First-principles data

Within r²SCAN+U, CoW7P16O56 [P-1, #2] is found to have an energy of formation of -2.3 eV per atom.
Within r²SCAN+rVV10, Al2GaInO6 [Cm, #8] is found to have a calculated band gap of 3.5 eV.
Within r²SCAN+rVV10, Bi2InAu3 [R-3m, #166] is found to have a density of 13.95 g/cm³, an energy above competing phases of 126 meV/atom, a cohesive energy of 3.17 eV/atom and a states at Fermi level of 0.36 per eV per atom.
Within r2SCAN, Er2(SeO3)3 [P-1] is found to have a volume of 15 Å³ per atom. In the lab, it shows a volume of 14.99 Å³/atom (diffraction).
rock-salt YS [Fm-3m] was studied in r2SCAN, where its energy of formation equals -2.3 eV per atom.
BiHoS3 [Pnma, #62] was studied in HSE06 (remark: 4f levels left out), where its calculated least direct gap equals 2.57 eV.
Ga15In16AgSb32 [I-4m2, #119] was studied in r²SCAN+rVV10, where its energy of formation equals -0.2 eV per atom.
Within r²SCAN0, Ti7ScZn8F48 [R-3, #148] is found to have a calculated band gap of 0.8 eV.
Within r²SCAN+rVV10, cubic perovskite thallium magnesium fluoride is found to have a net moment of 0.0 μB per atom.
Sr3Ga2O6 [I4/mmm] was studied in r2SCAN, where its depth of the self-trapped hole's level equals 0.86 eV and its hole self-trapping energy equals 0.255 eV.
Within r2SCAN, a (010)-oriented surface of Ga2Ag4Ba [Cmmm, #65] is found to have a surface energy of 0.8 J/m².
barium dititanate [C2, #5] was studied in HSE06, where its energy of formation equals -3.2 eV per atom.